LDA predicts that Au2PdSn (R3m) has a density of electronic states g(E) within roughly 0.2 eV on either side of the Fermi level of 0.424 states/eV per atom and a mean Fermi velocity ⟨vF⟩ of 7.861 10⁵ m/s.
r2SCAN gives Ni8Al3B (P422) a density of electronic states g(E) within roughly 0.4 eV on either side of the Fermi level of 0.675 states/eV per atom.
r2SCAN gives Li5PO (P4/mmm) (remark: doubtful: two programs disagree under PBEsol) an ε(0) of 29.2.
mTASK gives Hf2TiGeC4 (P3m1) (on the lattice of Hf2TiSiC4) a calculated bandgap energy of 1.52 eV.
PBEsol predicts that BaSr3AsSbBr2 (Pm) (remark: doubtful) has an ε(0) of 14.2.
GW (G₀W₀@r2SCAN) predicts that zinc-blende magnesium telluride (-1% strain applied along the [001] axis) has a calculated lowest direct band-gap energy E_dir of 3.998 eV. When unstrained MgTe (F-43m) is measured, the band gap is 3.6 eV.
r2SCAN+D3(BJ) predicts that InSBr (C2/m) has a mean atomic volume of 28.7 Å^3/atom.
PBEsol gives CdAs2 (cadmium diarsenide) (I4_122) a mean atomic volume of 24.7 Å^3/atom.